1. orthorhombic CrSb2 (Pnnm): GGA-PBEsol (remark: in its own antiferromagnetic order) net magnetic moment 0.00 μB per atom [measured: CrSb2 (I4/mcm): saturation moment per atom 0.4 μB (saturation moment)]
2. monoclinic CuCdSe2O6 (P21/c): GGA-PBE (remark: in its own antiferromagnetic order) net magnetic moment 0.00 μB per atom
3. pseudo-hollandite Cr5TlSe8: SCAN (remark: in its own antiferromagnetic order) net magnetic moment 0.00 μB per atom
4. C15 Pt2Tm: r²SCAN+D3 (remark: 4f moments left out) net magnetic moment 0.00 μB per atom
5. Heusler AlVMn2: GGA-PBE net magnetic moment 0.50 μB per atom [measured: saturation moment per atom 0.485 μB (full Heusler, 5 K, magnetisation)]
6. ScOs2 (P63/mmc): GGA-PBE net magnetic moment 0.00 μB per atom
7. orthorhombic Co2Si (Pnma): BEEF-vdW net magnetic moment 0.34 μB per atom
8. orthorhombic MnBaF4 (Cmc21): B3LYP (remark: in its own antiferromagnetic order) net magnetic moment 0.00 μB per atom
9. CeS (Fm-3m): LAK (remark: in its own antiferromagnetic order) net magnetic moment 0.00 μB per atom
10. Al2CuO4 spinel: HSEsol (remark: in its own antiferromagnetic order) net magnetic moment 0.00 μB per atom
11. B20 FeGe (P213): r²SCAN+rVV10 (remark: in its own antiferromagnetic order) net magnetic moment 0.00 μB per atom [measured: net moment 0.5 μB/atom (on a bulk sample)]
12. Pd2MnSn (Fm-3m): SCAN net magnetic moment 1.09 μB per atom [measured: saturation moment per atom 1.05 μB (ground state)]